Calculated properties

Compound; Space group; Case; measured; Method; Result
BaFBr; P4/nmm; on the lattice of SrFBr; -; HSE06@PBE; theoretical band-gap energy 5.47 eV
6H-SiC; P63mc; -1.6% biaxial strain in the (0001) plane; unstrained SiC (6-layer polytype, P63mc): volume 10.36 Å³/atom (diffraction); GGA-PBE; mean atomic volume 10.2 A^3/atom
CuAu-ordered Ga2AsP; P-4m2; -3% biaxial strain in the (001) plane; -; r²SCAN+D3(BJ); "orientationally averaged effective hole mass (harmonic average) 0.186 m₀; strain energy 17.95 meV/atom; half-trace of the in-plane stress tensor (compression negative) -4.642 GPa"
hafnium zirconium niobium nitride Hf2ZrNb2N5; R3m; -; -; PET-OMAD-S (machine-learned potential); bulk modulus 254 GPa